DFT results

Cr<sub>2</sub>Sc<sub>2</sub>Ba<sub>3</sub>As<sub>2</sub>O<sub>5</sub> (I4/mmm) was studied in PET-OMat-S (machine-learned potential), where its atomic volume equals 18.1 Å^3/atom.
Within DFT (r2SCAN), IrGe<sub>4</sub> (P3<sub>1</sub>21) is found to have an a of 6.235 angstrom, a lattice parameter c of 7.802 angstrom, a density ρ of 9.156 g cm⁻³, a mean nearest-neighbor separation of 2.551 angstrom, a shortest Ge nearest-neighbour distance of 2.532 angstrom and a longest Ge bond length in the first coordination shell of 3.135 angstrom. Experiment gives IrGe4 (P3121) a = 6.215, c = 7.784 Å (hexagonal).
ZrCa<sub>2</sub>O<sub>4</sub> (I4/mmm) was studied in DFT (PBEsol), where its theoretical E<sub>g</sub> (direct) equals 3.347 eV.
Within MACE-MPA-0 (machine-learned potential), Pt3Sn (Pmmn) is found to have an atomic volume of 16.8 Å^3/atom. As measured, Pt3Sn (Pm-3m) has a volume of 16.00 Å³/atom (diffraction).